Relaxed structures from a DFT study of Ru on La's site in LaAlO3 (R-3c)

They can include metastable forms and reference structures, such as a clean host or a free molecule. Learned potentials proposed many of the starting structures, and made any amorphous part.

A periodic cell (Al16La15O48Ru, net moment 1 μB), relaxed in DD-RSH-CAM:
80
Lattice="-5.3688 3.0997 8.7405 -5.3688 -3.0997 -8.7405 0 -6.1993 8.7405" pbc="T T T"
Al -5.365 -3.128 -8.693
Ru -4.847 -2.298 -5.533
Al -5.385 -6.158 -4.38
Al -8.021 -1.602 -4.348
O -4.281 -2.257 -3.564
O -5.358 -4.752 -3.145
O -6.946 -2.478 -3.098
Al -5.416 -3.107 -2.228
O -3.875 -3.689 -1.218
O -5.391 -1.488 -1.175
La -5.381 -6.17 -1.124
La -8.067 -1.559 -1.08
La -2.671 -1.544 -1.038
O -6.555 -3.942 -0.923
Al -2.689 -4.636 -0.008
O -4.207 -5.312 0.966
O -6.822 -0.701 0.999
O -1.493 -0.741 0.966
O -2.657 -3.134 1.122
La -5.381 -3.044 1.097
O -9.479 -0.964 1.065
O -4.144 -0.903 1.14
O -6.88 -5.643 1.17
O -7.967 -3.153 1.173
O -5.236 -7.842 1.263
Al -5.402 -6.102 2.14
Al -8.105 -1.546 2.186
Al -2.65 -1.537 2.216
O -3.883 -6.821 3.213
O -5.501 -4.62 3.235
O -1.319 -2.338 3.242
O -8.248 0.094 3.187
La -8.094 -4.611 3.288
La -2.627 -4.556 3.278
O -6.623 -2.117 3.262
La -5.323 -0.004 3.292
O -2.853 -0.001 3.269
O -6.434 -7.214 3.42
O -9.27 -2.452 3.373
O -3.951 -2.424 3.352
Al -5.386 -3.082 4.382
O -1.458 -3.861 5.384
O -6.836 -3.768 5.384
La -8.131 -1.568 5.441
La -2.652 -1.545 5.432
O -4.203 0.904 5.366
O -7.944 -6.21 5.482
La -5.399 -6.153 5.534
O -9.506 -4.007 5.516
O -4.152 -4.037 5.504
O -5.265 -1.577 5.525
O -6.899 0.567 5.525
O -2.627 -6.277 5.569
Al -8.049 -4.627 6.555
Al -2.682 -4.644 6.583
Al -5.374 0.001 6.567
O -6.585 -5.256 7.616
O -8.135 -3.055 7.616
O -2.752 -3.032 7.577
O -3.887 -0.605 7.6
O -5.467 1.599 7.584
O -9.274 -5.489 7.74
O -1.208 -5.245 7.67
La -5.336 -3.042 7.651
O -3.898 -5.468 7.772
O -6.56 -0.856 7.783
Al -5.354 -6.183 8.75
Al -2.692 -1.548 8.751
O -4.183 -2.225 9.721
La -8.003 -4.66 9.768
O -5.311 -4.68 9.908
La -2.673 -4.718 9.882
O -6.876 -2.479 9.927
La -5.384 0.05 9.888
Al -5.352 -3.097 10.935
O -3.814 -3.724 11.941
O -5.413 -1.544 11.993
O -6.54 -3.969 12.173
Al -7.957 -4.626 13.168
La -5.34 -3.068 14.241

A periodic cell (Al16La15O48Ru, charge -1), relaxed in DD-RSH-CAM with forces of up to 0.10 eV/Å left:
80
Lattice="-5.3688 3.0997 8.7405 -5.3688 -3.0997 -8.7405 0 -6.1993 8.7405" pbc="T T T"
Al -5.367 -3.129 -8.69
Ru -4.876 -2.241 -5.458
Al -8.029 -1.59 -4.357
O -4.186 -2.258 -3.426
O -5.313 -4.757 -3.14
O -6.91 -2.475 -3.14
Al -5.402 -3.108 -2.22
O -5.45 -1.49 -1.158
La -5.38 -6.188 -1.112
O -3.903 -3.684 -1.146
La -8.052 -1.544 -1.087
La -2.678 -1.549 -1.054
O -6.584 -3.954 -0.967
Al -2.691 -4.651 -0.006
O -4.189 -5.337 0.981
O -9.433 -1.02 0.97
O -1.471 -0.77 0.973
O -6.797 -0.702 1.039
O -6.859 -5.664 1.096
La -5.377 -3.063 1.087
O -4.119 -0.932 1.103
O -7.905 -3.177 1.197
O -2.617 -3.166 1.154
O -5.233 -7.848 1.252
Al -5.411 -6.125 2.147
Al -8.108 -1.545 2.187
Al -2.65 -1.546 2.215
O -5.547 -4.578 3.175
O -2.867 0.019 3.239
O -8.25 0.081 3.184
O -3.886 -6.721 3.287
La -8.084 -4.627 3.286
La -2.642 -4.568 3.283
O -9.293 -2.465 3.336
O -3.97 -2.41 3.337
O -1.336 -2.306 3.286
O -6.645 -2.099 3.319
La -5.341 -0.008 3.288
O -6.548 -7.105 3.383
Al -5.386 -3.095 4.381
Al -0.02 -3.064 4.356
Al -7.975 1.555 4.425
O -4.134 -4.103 5.436
O -1.441 -3.852 5.411
O -6.818 -3.788 5.397
La -8.149 -1.556 5.42
La -2.645 -1.535 5.427
O -4.175 0.875 5.378
O -7.948 -6.228 5.525
La -5.4 -6.225 5.485
O -9.492 -4.028 5.469
O -6.85 0.53 5.473
O -2.54 -6.296 5.595
O -5.212 -1.617 5.563
Al -2.689 -4.652 6.577
Al -8.052 -4.63 6.561
Al -5.37 -0.008 6.567
O -2.821 -3.018 7.539
O -5.513 1.621 7.541
O -8.17 -3.038 7.578
O -9.308 -5.469 7.726
O -3.92 -5.483 7.74
O -6.612 -5.245 7.655
O -1.243 -5.218 7.715
La -5.353 -3.069 7.653
O -3.911 -0.564 7.657
O -6.579 -0.856 7.766
Al -2.697 -1.551 8.744
Al -5.36 -6.184 8.751
O -4.169 -2.226 9.743
La -8.063 -4.684 9.824
O -5.257 -4.699 9.919
La -2.651 -4.731 9.893
O -6.861 -2.526 9.877
La -5.381 0.044 9.882
Al -5.362 -3.108 10.93
O -3.87 -3.702 11.99
O -5.471 -1.536 11.969
O -6.567 -3.981 12.142
La -5.341 -3.082 14.228

A periodic cell (Al16La15O48Ru, charge -2, net moment 3 μB), relaxed in DD-RSH-CAM with forces of up to 0.11 eV/Å left:
80
Lattice="-5.3688 3.0997 8.7405 -5.3688 -3.0997 -8.7405 0 -6.1993 8.7405" pbc="T T T"
Ru -5.391 -3.111 -5.463
Al -2.708 -1.557 -4.388
O -5.238 -4.67 -3.237
O -6.838 -2.391 -3.19
O -4.059 -2.143 -3.19
Al -5.378 -3.092 -2.205
La -5.387 -6.189 -1.108
O -6.643 -4.034 -1.101
O -3.954 -3.747 -1.102
O -5.545 -1.572 -1.051
La -2.683 -1.554 -1.103
La -8.066 -1.539 -1.098
Al -2.692 -4.657 -0.011
O -5.233 -7.665 0.97
O -2.523 -3.084 1.048
O -9.428 -0.894 1.012
O -1.465 -0.649 1.017
O -6.825 -5.536 1.104
O -4.134 -5.234 1.108
O -7.883 -3.061 1.056
La -5.383 -3.092 1.085
O -4.12 -0.904 1.102
O -6.785 -0.587 1.102
Al -5.385 -6.213 2.183
Al -8.078 -1.524 2.18
Al -2.676 -1.539 2.179
O -3.961 -2.499 3.246
O -6.671 -7.078 3.252
O -3.922 -6.791 3.252
La -8.05 -4.661 3.265
O -5.562 -4.663 3.307
La -2.688 -4.629 3.269
O -9.304 -2.523 3.25
O -1.311 -2.266 3.252
O -6.631 -2.19 3.253
O -8.156 -0.013 3.296
La -5.396 0.007 3.266
O -2.912 -0.019 3.3
Al -8.041 -7.745 4.352
Al -5.381 -3.092 4.372
Al -0.019 -3.073 4.356
La -5.381 -6.265 5.402
O -2.507 -6.172 5.412
O -7.891 -6.145 5.413
La -8.134 -1.5 5.405
O -5.167 -1.516 5.415
La -2.631 -1.502 5.406
O -9.5 -3.996 5.462
O -4.142 -4.022 5.472
O -6.823 -3.654 5.477
O -1.452 -3.703 5.471
O -6.79 0.647 5.463
O -4.118 0.967 5.463
Al -8.061 -4.628 6.547
Al -2.708 -4.648 6.547
Al -5.369 -0.004 6.544
O -9.328 -5.586 7.599
O -3.945 -5.613 7.615
O -6.627 -5.284 7.616
O -1.268 -5.297 7.606
La -5.378 -3.092 7.639
O -6.634 -0.955 7.615
O -3.94 -0.629 7.617
O -8.258 -3.125 7.682
O -2.88 -3.125 7.681
O -5.545 1.528 7.654
Al -5.368 -6.183 8.727
Al -0.009 -6.191 8.741
Al -2.709 -1.54 8.732
O -5.168 -4.611 9.781
O -6.828 -2.472 9.844
O -4.144 -2.107 9.84
La -8.131 -4.682 9.872
La -2.633 -4.678 9.873
La -5.379 0.089 9.867
Al -5.378 -3.091 10.902
O -6.627 -4.04 11.989
O -3.951 -3.733 11.988
O -5.555 -1.576 12.047
La -5.381 -3.093 14.195

A periodic cell (Al16La15O48Ru, charge -3), relaxed in DD-RSH-CAM:
80
Lattice="-5.3688 3.0997 8.7405 -5.3688 -3.0997 -8.7405 0 -6.1993 8.7405" pbc="T T T"
Al -5.373 -3.107 -8.701
Ru -5.362 -1.754 -4.513
Al -5.374 -6.169 -4.383
O -5.222 -4.75 -3.168
O -6.868 -2.533 -3.244
O -3.87 -2.414 -3.152
Al -5.371 -3.142 -2.191
La -5.396 -6.194 -1.1
O -6.709 -3.992 -1.131
La -8.055 -1.565 -1.11
O -5.525 -1.568 -1.102
La -2.671 -1.572 -1.076
O -4.041 -3.782 -0.986
Al -5.36 -0.009 0.022
O -5.234 -7.648 0.923
O -6.715 -5.455 1.045
O -2.471 -3.102 1.045
O -9.353 -0.861 0.984
O -4.047 -0.911 1.03
O -7.916 -3.073 1.053
La -5.385 -3.107 1.089
O -6.698 -0.692 1.137
O -1.42 -0.698 1.056
O -4.048 -5.252 1.175
Al -5.373 -6.219 2.156
Al -8.08 -1.537 2.196
Al -2.647 -1.541 2.194
O -6.865 -7.047 3.057
O -3.866 -6.92 3.125
O -9.346 -2.508 3.215
O -4.031 -2.488 3.16
La -8.047 -4.682 3.278
O -5.519 -4.704 3.328
La -2.678 -4.646 3.259
O -1.406 -2.364 3.33
O -6.692 -2.302 3.297
O -7.987 -0.045 3.298
La -5.411 -0.002 3.274
O -2.964 -0.037 3.296
Al -8.028 1.514 4.345
Al -5.362 -3.082 4.359
Al -2.704 1.527 4.354
O -7.899 -6.179 5.434
O -2.581 -6.192 5.411
O -9.401 -3.997 5.387
O -3.992 -3.876 5.427
La -2.623 -1.553 5.383
La -8.133 -1.524 5.379
O -5.18 -1.498 5.383
O -6.67 0.742 5.432
O -1.34 -3.803 5.539
La -5.375 -5.996 5.607
O -6.72 -3.711 5.564
O -4.054 0.932 5.554
Al -5.365 -0.007 6.547
Al -8.082 -4.642 6.565
Al -2.667 -4.649 6.56
O -9.391 -5.588 7.547
O -6.724 -0.948 7.52
O -3.97 -5.531 7.643
O -1.321 -5.381 7.643
O -6.715 -5.314 7.74
O -8.285 -3.136 7.679
La -5.366 -3.06 7.681
O -2.825 -3.134 7.7
O -4.032 -0.723 7.683
O -5.53 1.486 7.706
Al -8.065 -1.568 8.732
Al -2.692 -1.55 8.744
O -5.17 -4.652 9.833
La -2.626 -4.73 9.846
O -6.733 -2.463 9.759
La -8.131 -4.725 9.875
O -4.049 -2.195 9.907
La -5.351 0.106 9.911
Al -5.368 -3.107 10.926
O -6.663 -3.98 11.966
O -5.543 -1.571 12.026
O -4.048 -3.773 12.096
La -5.375 -3.106 14.195

A periodic cell (Al16La15O48Ru, charge +3, net moment 2 μB), relaxed in DD-RSH-CAM:
80
Lattice="-5.3688 3.0997 8.7405 -5.3688 -3.0997 -8.7405 0 -6.1993 8.7405" pbc="T T T"
Ru -6.22 -3.102 -5.464
O -4.448 -3.102 -5.46
O -6.605 -2.633 -3.612
O -5.01 -4.76 -3.13
O -3.933 -2.159 -3.149
Al -5.266 -3.157 -2.215
O -6.688 -3.989 -1.221
La -5.338 -6.198 -1.09
La -8.041 -1.555 -1.079
O -5.597 -1.559 -1.146
La -2.673 -1.548 -1.105
O -3.971 -3.703 -0.951
Al -8.022 -4.666 -0.011
O -5.008 -7.638 0.948
O -6.688 -5.579 1.027
O -7.777 -3.158 1.042
La -5.338 -3.163 1.046
O -9.301 -0.939 0.966
O -4.001 -0.905 0.985
O -2.359 -3.028 1.141
O -3.975 -5.223 1.196
O -6.742 -0.618 1.265
O -1.226 -0.464 1.431
Al -5.263 -6.236 2.147
Al -8.041 -1.733 2.067
Al -2.784 -1.594 2.157
O -6.596 -7.384 3.107
O -9.293 -2.566 3.157
O -4.003 -2.467 3.193
O -5.606 -4.68 3.277
La -2.677 -4.652 3.285
La -8.044 -4.648 3.271
La -5.371 0.002 3.28
O -2.865 -0.003 3.276
O -3.924 -6.733 3.402
O -6.748 -2.092 3.375
O -1.216 -1.913 3.451
Al -10.633 -3.066 4.41
Al -5.365 -3.108 4.379
Al -2.673 -7.57 4.488
O -6.748 0.606 5.286
O -7.736 -6.27 5.416
O -9.348 -4.079 5.361
O -4.004 -3.99 5.382
La -5.305 -6.183 5.47
O -2.401 -6.144 5.512
O -6.689 -3.768 5.539
O -1.318 -3.721 5.527
La -8.019 -1.602 5.52
O -5.155 -1.554 5.463
La -2.719 -1.638 5.569
O -4.005 0.9 5.566
Al -8.008 -4.672 6.543
Al -2.653 -4.639 6.565
Al -5.365 -0.011 6.565
O -9.344 -5.599 7.506
O -4.004 -5.54 7.568
O -8.22 -3.103 7.647
La -5.386 -3.103 7.648
O -2.862 -3.103 7.646
O -6.692 -0.889 7.568
O -6.691 -5.318 7.726
O -4.003 -0.666 7.723
O -5.599 1.551 7.7
O -1.317 -5.314 7.778
Al -5.363 -6.195 8.729
Al -10.634 -6.143 8.77
Al -8.007 -1.533 8.751
La -2.719 -4.569 9.722
O -5.155 -4.65 9.831
La -8.017 -4.611 9.768
O -6.689 -2.437 9.754
La -5.302 -0.029 9.821
O -4.002 -2.217 9.914
Al -5.366 -3.098 10.915
O -6.754 -4.118 11.914
O -5.61 -1.526 12.016
O -4.008 -3.742 12.103
Al -2.782 -4.611 13.138
La -5.334 -3.045 14.246

A periodic cell (Al16La15O48Ru, charge +2, net moment 3 μB), relaxed in DD-RSH-CAM:
80
Lattice="-5.3688 3.0997 8.7405 -5.3688 -3.0997 -8.7405 0 -6.1993 8.7405" pbc="T T T"
Ru -6.186 -3.102 -5.463
O -4.427 -3.102 -5.463
O -6.59 -2.597 -3.557
O -5.011 -4.755 -3.13
O -3.92 -2.115 -3.08
Al -5.277 -3.139 -2.222
O -6.692 -3.997 -1.219
La -5.341 -6.197 -1.09
La -8.044 -1.56 -1.096
O -5.608 -1.558 -1.1
La -2.676 -1.541 -1.087
O -3.983 -3.709 -0.946
Al -8.022 -4.666 -0.01
O -5.011 -7.643 0.949
O -9.288 -0.983 0.898
O -6.69 -5.585 1.022
O -7.757 -3.16 1.049
O -4.002 -0.901 0.997
La -5.326 -3.157 1.054
O -2.372 -3.038 1.14
O -3.98 -5.232 1.201
O -6.75 -0.596 1.284
O -1.213 -0.5 1.376
Al -8.053 -1.724 2.065
Al -5.277 -6.246 2.163
Al -2.749 -1.578 2.168
O -6.59 -7.339 3.116
O -9.292 -2.587 3.143
O -4.002 -2.461 3.195
La -8.044 -4.653 3.271
O -5.611 -4.659 3.274
La -2.678 -4.645 3.286
La -5.357 0.002 3.28
O -2.87 -0.003 3.277
O -3.924 -6.712 3.415
O -6.753 -2.082 3.384
O -1.212 -1.958 3.443
Al -10.646 -3.055 4.393
Al -5.363 -3.107 4.383
Al -2.685 -7.579 4.49
O -6.756 0.584 5.266
O -7.749 -6.261 5.417
O -9.354 -4.07 5.356
O -4.005 -4 5.378
La -5.317 -6.205 5.462
O -2.382 -6.141 5.504
O -6.693 -3.76 5.545
O -1.319 -3.715 5.533
La -8.03 -1.597 5.515
O -5.144 -1.557 5.469
La -2.696 -1.619 5.547
O -4.005 0.895 5.556
Al -8.016 -4.668 6.543
Al -2.652 -4.639 6.564
Al -5.367 -0.013 6.562
O -9.356 -5.593 7.501
O -4.006 -5.548 7.56
O -8.23 -3.103 7.647
La -5.381 -3.105 7.648
O -2.874 -3.103 7.647
O -6.697 -0.896 7.564
O -6.697 -5.312 7.73
O -4.006 -0.659 7.731
O -5.61 1.549 7.655
O -1.32 -5.306 7.775
Al -5.365 -6.192 8.732
Al -10.646 -6.162 8.778
Al -8.015 -1.536 8.751
La -2.697 -4.59 9.742
O -6.693 -2.445 9.747
La -8.028 -4.617 9.772
O -5.143 -4.646 9.825
La -5.314 -0.006 9.828
O -4.003 -2.206 9.918
Al -5.365 -3.099 10.91
O -6.76 -4.129 11.905
O -5.615 -1.547 12.02
O -4.006 -3.746 12.101
Al -2.75 -4.626 13.127
La -5.323 -3.052 14.239

A periodic cell (Al16La15O48Ru, charge +3, net moment 2 μB), relaxed in HSE06:
80
Lattice="-5.3688 3.0997 8.7405 -5.3688 -3.0997 -8.7405 0 -6.1993 8.7405" pbc="T T T"
Ru -6.189 -3.102 -5.464
O -4.493 -3.103 -5.46
O -6.612 -2.639 -3.624
O -5.003 -4.758 -3.132
O -3.934 -2.163 -3.144
Al -5.264 -3.157 -2.209
O -6.691 -3.988 -1.232
O -5.605 -1.557 -1.152
La -5.34 -6.197 -1.091
La -8.042 -1.556 -1.083
La -2.677 -1.547 -1.102
O -3.972 -3.699 -0.944
Al -8.022 -4.664 -0.015
O -5.002 -7.639 0.949
O -6.69 -5.579 1.023
O -7.772 -3.153 1.043
O -9.302 -0.935 0.961
O -4.002 -0.911 0.983
La -5.339 -3.158 1.052
O -2.348 -3.026 1.14
O -3.977 -5.217 1.2
O -6.741 -0.606 1.267
O -1.23 -0.459 1.445
Al -8.04 -1.721 2.073
Al -5.267 -6.233 2.151
Al -2.78 -1.59 2.17
O -6.589 -7.358 3.109
O -9.291 -2.561 3.161
O -4.005 -2.475 3.194
O -5.611 -4.676 3.278
La -2.675 -4.653 3.284
La -8.041 -4.649 3.271
La -5.365 0.002 3.28
O -2.891 -0.004 3.277
O -3.921 -6.738 3.396
O -6.745 -2.082 3.383
O -1.21 -1.939 3.448
Al -10.637 -3.069 4.406
Al -5.366 -3.107 4.378
Al -2.672 -7.582 4.482
O -6.747 0.595 5.285
O -7.725 -6.272 5.416
O -9.349 -4.083 5.356
O -4.006 -3.997 5.381
La -5.301 -6.181 5.466
O -2.396 -6.149 5.51
O -6.689 -3.763 5.543
O -1.32 -3.72 5.533
La -8.013 -1.605 5.526
O -5.147 -1.554 5.464
La -2.719 -1.639 5.56
O -4.006 0.908 5.569
Al -8.009 -4.674 6.54
Al -2.653 -4.641 6.568
Al -5.365 -0.009 6.565
O -9.345 -5.604 7.499
O -4.005 -5.545 7.566
O -8.226 -3.104 7.648
La -5.38 -3.099 7.647
O -2.87 -3.104 7.647
O -6.689 -0.896 7.568
O -6.689 -5.31 7.725
O -4.002 -0.659 7.726
O -5.609 1.55 7.708
O -1.321 -5.316 7.789
Al -5.364 -6.196 8.729
Al -10.632 -6.142 8.763
Al -8.007 -1.53 8.754
La -2.719 -4.569 9.734
La -8.012 -4.607 9.765
O -5.148 -4.648 9.828
O -6.689 -2.442 9.751
La -5.299 -0.035 9.822
O -4.003 -2.211 9.915
Al -5.367 -3.098 10.916
O -6.751 -4.13 11.907
O -5.614 -1.53 12.016
O -4.008 -3.733 12.101
Al -2.777 -4.614 13.126
La -5.334 -3.048 14.239

A periodic cell (Al16La15O48Ru, charge +2, net moment 3 μB), relaxed in HSE06 with forces of up to 0.17 eV/Å left:
80
Lattice="-5.3688 3.0997 8.7405 -5.3688 -3.0997 -8.7405 0 -6.1993 8.7405" pbc="T T T"
Ru -6.161 -3.103 -5.463
O -4.379 -3.103 -5.463
O -6.582 -2.593 -3.554
O -5.011 -4.753 -3.132
O -3.928 -2.113 -3.073
Al -5.279 -3.138 -2.213
O -6.697 -3.998 -1.22
La -5.345 -6.195 -1.09
La -8.044 -1.561 -1.095
O -5.615 -1.557 -1.095
La -2.675 -1.535 -1.088
O -3.981 -3.702 -0.942
Al -8.026 -4.664 -0.009
O -5.011 -7.644 0.95
O -9.297 -0.986 0.891
O -6.7 -5.59 1.024
O -4.002 -0.902 0.999
O -7.756 -3.153 1.054
La -5.333 -3.154 1.058
O -2.362 -3.04 1.137
O -3.983 -5.225 1.203
O -6.754 -0.584 1.291
O -1.206 -0.503 1.373
Al -8.063 -1.708 2.076
Al -5.28 -6.237 2.161
Al -2.739 -1.578 2.169
O -6.58 -7.335 3.119
O -9.298 -2.593 3.145
O -3.998 -2.462 3.196
La -8.043 -4.65 3.268
O -5.618 -4.657 3.276
La -2.677 -4.643 3.289
La -5.353 0.004 3.28
O -2.864 -0.003 3.277
O -3.928 -6.708 3.411
O -6.753 -2.071 3.39
O -1.202 -1.962 3.439
Al -10.649 -3.064 4.395
Al -5.367 -3.103 4.381
Al -2.695 -7.595 4.479
O -6.762 0.57 5.261
O -7.737 -6.258 5.417
O -9.358 -4.078 5.354
O -4.012 -4.005 5.377
La -5.312 -6.197 5.468
O -2.38 -6.148 5.498
O -6.695 -3.751 5.549
O -1.327 -3.712 5.532
La -8.037 -1.597 5.511
O -5.135 -1.557 5.469
La -2.694 -1.621 5.548
O -4.003 0.896 5.554
Al -8.017 -4.669 6.543
Al -2.656 -4.641 6.562
Al -5.37 -0.012 6.556
O -9.356 -5.599 7.497
O -4.009 -5.554 7.559
O -8.239 -3.104 7.647
La -5.378 -3.103 7.649
O -2.882 -3.103 7.647
O -6.695 -0.904 7.559
O -6.694 -5.303 7.733
O -4.007 -0.652 7.731
O -5.618 1.547 7.652
O -1.324 -5.303 7.775
Al -5.368 -6.192 8.737
Al -10.649 -6.164 8.768
Al -8.015 -1.536 8.752
La -2.696 -4.591 9.74
O -6.696 -2.454 9.745
La -8.034 -4.621 9.774
O -5.135 -4.645 9.824
La -5.311 -0.014 9.824
O -4.009 -2.2 9.92
Al -5.368 -3.103 10.914
O -6.761 -4.14 11.897
O -5.621 -1.551 12.021
O -3.999 -3.744 12.098
Al -2.74 -4.626 13.127
La -5.33 -3.059 14.235

A periodic cell (Al16La15O48Ru, charge +2, atomic moments summing to 0.9 μB), relaxed in r2SCAN:
80
Lattice="-5.3688 3.0997 8.7405 -5.3688 -3.0997 -8.7405 0 -6.1993 8.7405" pbc="T T T"
Ru -6.246 -2.918 -5.747
Al -2.716 -1.572 -4.38
O -6.583 -2.599 -3.717
O -3.907 -2.327 -3.169
O -5.141 -4.793 -3.083
Al -5.316 -3.133 -2.258
O -5.559 -1.481 -1.3
O -6.763 -3.833 -1.188
La -2.706 -1.583 -1.16
La -5.319 -6.167 -1.128
La -8.067 -1.556 -1.024
O -4.065 -3.723 -0.9
Al -10.718 -0.038 0.021
Al -5.396 -0.017 -0.026
O -4.062 -0.982 0.944
O -6.689 -5.626 0.97
O -4.03 -5.601 1.047
O -9.39 -0.986 0.976
O -6.72 -0.82 1.046
La -5.435 -3.118 1.063
O -7.918 -3.204 1.171
O -1.364 -0.736 1.16
O -2.526 -3.222 1.28
O -5.363 -8.069 1.551
Al -2.786 -1.616 2.098
Al -5.342 -6.204 2.217
Al -8.085 -1.536 2.205
O -5.485 -4.595 3.148
O -2.8 0.162 3.065
O -8.023 0.074 3.175
O -6.701 -7.098 3.263
La -2.698 -4.717 3.303
La -8.064 -4.582 3.289
O -9.273 -2.433 3.325
O -3.935 -2.295 3.34
O -6.643 -2.196 3.325
La -5.471 -0.001 3.286
O -3.998 -6.769 3.425
O -1.173 -1.732 3.372
Al -5.369 -3.111 4.37
Al -10.662 -3.045 4.397
O -9.439 -4.121 5.396
O -4.056 -4.025 5.373
O -6.735 -3.912 5.413
O -1.398 -3.786 5.376
La -8.045 -1.509 5.412
O -6.654 0.681 5.362
La -5.334 -6.207 5.469
La -2.725 -1.58 5.513
O -3.968 0.716 5.461
O -7.895 -6.327 5.629
O -2.542 -6.241 5.587
O -5.285 -1.63 5.572
Al -2.694 -4.628 6.54
Al -8.049 -4.644 6.575
Al -5.374 0.003 6.564
O -8.135 -2.977 7.475
O -2.83 -3.034 7.549
La -5.439 -3.083 7.621
O -5.49 1.648 7.556
O -4.03 -5.429 7.655
O -6.734 -0.719 7.668
O -9.395 -5.334 7.803
O -6.711 -5.252 7.763
O -1.306 -5.231 7.783
O -4.055 -0.647 7.753
Al -8.051 -1.57 8.741
Al -2.698 -1.552 8.72
La -2.804 -4.554 9.682
O -6.712 -2.493 9.715
O -4.031 -2.339 9.838
La -5.334 -0.014 9.828
La -8.02 -4.691 9.882
O -5.27 -4.751 9.972
Al -5.387 -3.075 10.932
O -5.555 -1.369 11.882
O -6.703 -3.821 12.047
O -4.031 -3.672 12.156
Al -2.771 -4.574 13.166
La -5.424 -3.094 14.215

A periodic cell (Al16La15O48Ru, atomic moments summing to 1 μB), relaxed in r2SCAN with forces of up to 0.15 eV/Å left:
80
Lattice="-5.3688 3.0997 8.7405 -5.3688 -3.0997 -8.7405 0 -6.1993 8.7405" pbc="T T T"
Al -5.385 -3.086 -8.698
Ru -4.986 -3.93 -5.57
Al -8.009 -1.56 -4.379
Al -2.744 -1.55 -4.353
O -5.222 -4.456 -3.569
O -6.798 -2.27 -3.139
O -4.033 -2.056 -3.097
Al -5.354 -3.058 -2.227
O -6.636 -4.089 -1.214
O -3.973 -3.91 -1.189
La -8.025 -1.543 -1.119
La -2.689 -1.532 -1.085
La -5.369 -6.211 -1.037
O -5.487 -1.662 -0.913
Al -8.04 -4.654 -0.004
O -5.268 -7.637 0.967
O -7.881 -3.005 0.972
O -2.587 -3.029 0.993
O -6.746 -5.425 1.128
O -4.072 -5.269 1.137
La -5.321 -3.122 1.097
O -1.405 -0.623 1.123
O -9.501 -0.829 1.222
O -4.088 -0.794 1.169
O -6.788 -0.532 1.176
Al -7.959 -1.563 2.144
Al -5.37 -6.236 2.216
Al -2.66 -1.513 2.193
O -6.724 -7.001 3.245
O -9.346 -2.512 3.207
O -6.636 -2.238 3.245
O -1.201 -2.244 3.203
O -3.939 -6.829 3.267
La -8.003 -4.732 3.279
La -2.709 -4.677 3.292
O -3.915 -2.49 3.256
La -5.312 0.022 3.29
O -5.48 -4.669 3.35
O -8.397 -0.109 3.405
O -2.841 -0.057 3.386
Al -0.028 -3.184 4.428
Al -5.348 -3.093 4.383
La -5.382 -6.236 5.432
O -8.007 -6.104 5.375
O -2.491 -6.109 5.364
O -5.232 -1.496 5.388
La -2.663 -1.489 5.446
O -4.089 -3.932 5.522
O -6.779 -3.703 5.502
O -1.415 -3.629 5.543
La -8.011 -1.552 5.518
O -6.772 0.695 5.474
O -4.078 0.924 5.516
O -9.472 -3.849 5.571
Al -8.047 -4.652 6.58
Al -2.682 -4.647 6.571
Al -5.357 -0.014 6.556
O -3.961 -5.625 7.59
O -6.63 -5.425 7.572
O -1.268 -5.388 7.6
La -5.34 -3.147 7.647
O -6.642 -0.948 7.614
O -3.959 -0.742 7.617
O -9.321 -5.606 7.658
O -5.475 1.481 7.738
O -8.123 -3.192 7.779
O -2.818 -3.194 7.79
Al -5.36 -6.193 8.749
Al -8.046 -1.566 8.747
O -5.225 -4.553 9.709
La -5.403 -0.037 9.774
La -2.631 -4.67 9.891
La -8.111 -4.634 9.883
O -6.76 -2.334 9.914
O -4.068 -2.116 9.931
Al -5.373 -3.113 10.934
O -6.688 -4.123 11.94
O -3.997 -3.86 11.983
O -5.512 -1.657 12.18
La -5.354 -3.143 14.237
